{"formula": "BaNiO3", "sg": "#186", "case": "Cd_Ni defect, substituted fraction x = 1/6", "xc": "DSH", "remark": "doubtful: the cells may be in different spin or electronic states, so their differences needn't come from the stated change", "computed widest band gap in the vicinity of the Fermi level [eV]": 0.942, "computed E_gap (HOMO-LUMO) [eV]": 0.761}
{"formula": "Ge5Si", "sg": "#155", "case": "Si_i^0 defect, 48-atom simulation cell", "xc": "HSE06", "computed widest band gap in the vicinity of the Fermi level [eV]": 0.336, "computed E_gap (HOMO-LUMO) [eV]": 0.000}
{"formula": "wolframite-type GaTaO4", "sg": "P2/c", "xc": "r2SCAN-L", "computed widest band gap in the vicinity of the Fermi level [eV]": 3.732, "computed E_gap (HOMO-LUMO) [eV]": 3.732, "lab value": "band gap 4.61 eV (powder, diffuse reflectance)"}
{"formula": "RbScHgF6", "sg": "#149", "case": "O_F defect, 16.7% O-doped", "xc": "GW (G0W0@HSE06)", "computed widest band gap in the vicinity of the Fermi level [eV]": 5.610, "computed E_gap (HOMO-LUMO) [eV]": 5.610}
{"formula": "Sr2SnO4", "sg": "Cmce", "case": "Re substituting for Sn, 1 in 4", "xc": "r2SCAN+rVV10", "remark": "doubtful", "computed widest band gap in the vicinity of the Fermi level [eV]": 2.105, "lab value": "undoped Sr2SnO4 (Cmce): optical gap 4.6 eV (roughly, at an unstated temperature, by optical absorption)"}
{"formula": "AgAlSnTe4", "sg": "#82", "case": "Ag_Al^0 defect, 35-atom simulation cell", "xc": "r2SCAN", "computed widest band gap in the vicinity of the Fermi level [eV]": 0.497, "computed E_gap (HOMO-LUMO) [eV]": 0.000}
{"formula": "YScO3", "sg": "#146", "xc": "r2SCAN", "computed widest band gap in the vicinity of the Fermi level [eV]": 4.886, "computed E_gap (HOMO-LUMO) [eV]": 4.886, "lab value": "YScO3 (phase not stated): band gap 5.8 eV (film, co-sputtered on Ge)"}
{"formula": "SrSb2Se4", "sg": "Fdd2", "case": "neutral Sr vacancy, 28-atom cell", "xc": "HSE06", "computed widest band gap in the vicinity of the Fermi level [eV]": 1.501, "computed E_gap (HOMO-LUMO) [eV]": 0.000}
{"formula": "Mg3V2O8", "sg": "#64", "case": "As_O defect (site 1 of 3), substituted fraction x = 1/16", "xc": "PBE0", "remark": "doubtful", "computed widest band gap in the vicinity of the Fermi level [eV]": 1.691, "lab value": "undoped Mg3V2O8 (Cmce): optical gap 3.85 eV (fundamental absorption boundary, optical absorption)"}
{"formula": "perovskite RbUO3", "case": "Tl_Rb defect, substituted fraction x = 1/7", "xc": "BEEF-vdW", "computed widest band gap in the vicinity of the Fermi level [eV]": 1.768, "computed E_gap (HOMO-LUMO) [eV]": 0.741}
{"formula": "Bi2Ge3O9", "sg": "#176", "xc": "r2SCAN0", "computed widest band gap in the vicinity of the Fermi level [eV]": 5.720, "computed E_gap (HOMO-LUMO) [eV]": 5.720}
{"formula": "Sn4S3Se4Te", "sg": "#6", "case": "V_Sn^0 defect (next to 4 S and 2 Se), 24-atom simulation cell", "xc": "r2SCAN", "computed widest band gap in the vicinity of the Fermi level [eV]": 0.394, "computed E_gap (HOMO-LUMO) [eV]": 0.394}
{"formula": "In2Al3P2As3", "sg": "Imm2", "xc": "HSE06", "computed widest band gap in the vicinity of the Fermi level [eV]": 1.772, "computed E_gap (HOMO-LUMO) [eV]": 1.772}
{"formula": "3R-CuCNS", "case": "Te_S defect, substituted fraction x = 1/8", "xc": "HSE06", "computed widest band gap in the vicinity of the Fermi level [eV]": 3.189, "computed E_gap (HOMO-LUMO) [eV]": 3.189, "lab value": "undoped CuCNS (beta, hexagonal (rhombohedral), R3m): band gap 3.6 eV (powder, UV-visible absorption)"}
{"formula": "SrVO3", "sg": "#11", "case": "Bi_V defect, substituted fraction x = 1/6", "xc": "HSEsol", "remark": "doubtful", "computed widest band gap in the vicinity of the Fermi level [eV]": 1.832}
{"formula": "teepleite (Na2H4BO4Cl)", "case": "F_Cl defect, substituted fraction x = 1/4", "xc": "RS-DDH", "computed widest band gap in the vicinity of the Fermi level [eV]": 9.045, "computed E_gap (HOMO-LUMO) [eV]": 9.045}